Computed values

Holes in Hf3TiO8 [I-42m] was studied in r²SCAN+SOC, where its highest power factor over relaxation time (300 K) equals 21 ×10¹⁰ W/(m K² s), its highest power factor over relaxation time (600 K) equals 44 ×10¹⁰ W/(m K² s) and its highest power factor over relaxation time (900 K) equals 51 ×10¹⁰ W/(m K² s). Within r²SCAN+SOC, holes in CuAu-ordered AlCuS₂ is found to have a Seebeck coefficient at 900 K (doping 1e+18 per cm³) of 786 μV/K, a Seebeck coefficient at 900 K (doping 1e+19 per cm³) of 588 μV/K, a Seebeck coefficient at 900 K (doping 1e+20 per cm³) of 392 μV/K and a Seebeck coefficient at 900 K (doping 1e+21 per cm³) of 213 μV/K. tetragonal chalcocite (Cu₂S) was studied in r2SCAN (remark: signs depend on the cell's orientation), where its piezoelectric stress coefficient (e14) equals -0.07 C/m². Within HSE06+SOC, In₂CaSr₂As₄ [C2/m] is found to have a undoped Seebeck coefficient (600 K) of -225 μV/K and a undoped Seebeck coefficient (900 K) of -159 μV/K. Within r2SCAN, CsHS₂O₆F₂ [C2/c] (remark: has imaginary modes) is found to have an electronic permittivity of 2.11, a refractive index of 1.45, a birefringence of 0.048, a reflectance below the gap of 0.034, an electronic polarisability of 12.3 Å³ per formula unit and a highest polar longitudinal frequency of 1511 cm-1. AlCuTe₂ [Pm] was studied in r²SCAN+rVV10 and r²SCAN, where its strongest infrared line equals 258 cm-1, its strongest infrared line's intensity equals 328 km/mol, its total infrared intensity equals 766 km/mol and its highest polar longitudinal frequency equals 356 cm-1. NiBr₂ [R-3m] was studied in r²SCAN+U+rVV10, where its energy above hull equals 0.0 meV/atom and its density equals 5.11 g/cm³. In the lab, NiBr2 (R-3m) shows a density of 5.1 g/cm³. RhEuSr₃O₆ [R-3c] was studied in r2SCAN, where its highest phonon frequency equals 578 cm-1, its highest longitudinal phonon frequency at gamma equals 572 cm-1, its mean phonon frequency equals 278 cm-1, its Debye temperature of the mean phonon frequency equals 533 K, its widest phonon gap equals 13 cm-1 and its zero point energy equals 51.7 meV/atom. Within r2SCAN, InGa3O6 [P-1] is found to have a vibrational free energy (50 K) of 70 meV/atom, a vibrational free energy (100 K) of 69 meV/atom, a vibrational free energy (200 K) of 60 meV/atom, a vibrational free energy (298 K) of 45 meV/atom, a vibrational free energy (600 K) of -37 meV/atom and a vibrational free energy (1000 K) of -201 meV/atom. Rb2PtCl6 [Fm-3m] was studied in r²SCAN and r²SCAN+rVV10, where its electronic permittivity equals 3.26, its ionic permittivity equals 2.08, its refractive index equals 1.81, its birefringence equals 0.000, its reflectance below the gap equals 0.082 and its electronic polarisability equals 24.3 Å³ per formula unit. Measurements on it find a refractive index of 1.817 (powder, at 589 nm, grain immersion in white light). Within r2SCAN, Ta₂Ca₂O₇ [Cmc2₁] is found to have a static permittivity of 66.9. When Ta2Ca2O7 (monoclinic weberite polytype) is measured, the static permittivity is 22.6 (ceramic, microwave frequency, corrected for porosity). NbCu₃Se₂S₂ [Cmm2] was studied in r2SCAN, where its strongest Raman line equals 290 cm-1, its strongest Raman line percent of area equals 30, its strongest Raman line efficiency equals 1500 ×10⁻⁹ per cm per sr, its total Raman efficiency equals 5000 ×10⁻⁹ per cm per sr and its mean electronic permittivity equals 6.56.